Calculated properties

Q: What does PET-OMat-S (machine-learned potential) give for B5N4P (I-4)?
A: The compression modulus is 290 GPa.

Q: What does LDA give for Cs2ZrBr3Cl3 (P1)?
A: The formation energy referenced to the P-3m1 phases of Cs2ZrCl6 and Cs2ZrBr6 is 6.504 meV atom⁻¹.

Q: What does HSEsol give for HfZrSn (P4/nmm)?
A: The electronic DOS in a window of about ±0.2 eV centered on the Fermi energy is 0.590 states/eV per atom.

Task: estimate the PBEsol result for Sr3PbO4 (Amm2) (+1.5% biaxial strain in the (100) plane).
Answer: strain energy 3.886 meV atom⁻¹ and mean in-plane stress σ_∥ (positive = tensile) 2.339 GPa

Q: What does PBEsol give for Ta6AgPd3 (Amm2) (remark: without LO-TO splitting)?
A: The top zone-centre optical mode is 188 cm-1.

Q: What does r²SCAN give for FrCsPb2F6 (Fm-3m) ((111) in-plane biaxial strain of -2.4%)?
A: The lowest optical phonon frequency at Γ (imaginary shown as negative) is -87.62 cm-1.

When WO2 (P21/c) is measured, the volume is 11.09 Å³/atom (diffraction).
Q: What does PET-OMAD-S (machine-learned potential) give for rutile tungsten dioxide (P4_2/mnm)?
A: The V/N is 11.0 Å³ per atom.

Q: What does r²SCAN give for YCuSSe (P3m1)?
A: The D_calc is 5.014 g/cm³, the average nearest-neighbour interatomic distance is 2.427 Å, the a is 4.033 Å, the c lattice constant is 6.195 Å and the Y-site bond length averaged over the 6 nearest neighbours is 2.811 Å.

Task: estimate the MACE-MPA-0 (machine-learned potential) result for Mg2MoPt3 (P4/mmm).
Answer: V/N 15.6 Å³ per atom

In the lab, MgGeN2 (Pna21) shows a band gap of 4.28 eV (film, optical transmittance).
Q: What does rMGGAC give for magnesium germanium nitride (MgGeN2) (P3m1) (ε_[0001] = -2%, uniaxial) (remark: doubtful: the run may have ended in a false, metastable or unconverged electronic or spin state)?
A: The computed electronic band gap is 0.92 eV.

Task: estimate the r2SCAN+D4 result for BaO2 (Immm).
Answer: computed minimum direct band gap 2.584 eV

Task: estimate the r2SCAN+rVV10+SOC result for Pb2TeBr2 (R-3m).
Answer: V/N 34.7 Å³ per atom

Task: estimate the HSE06 result for Ti4S5Se3 (Pm) (on the lattice of Zr4S5Se3) (remark: doubtful: a control may not isolate what it is meant to, or may not be quite as described).
Answer: computed minimum direct band gap 1.187 eV

Q: What does HSE06 give for ordered Al0.25In0.75Te (Pm-3m)?
A: The formation energy per atom is -0.30 eV atom⁻¹.

Task: estimate the r²SCAN result for Ti4AuC2Sb (P-6m2).
Answer: computed electronic band gap 0.00 eV

Q: What does HSE06 give for Fe4Ir (I4/m)?
A: The magnetic moment per atom is 2.60 μB/atom.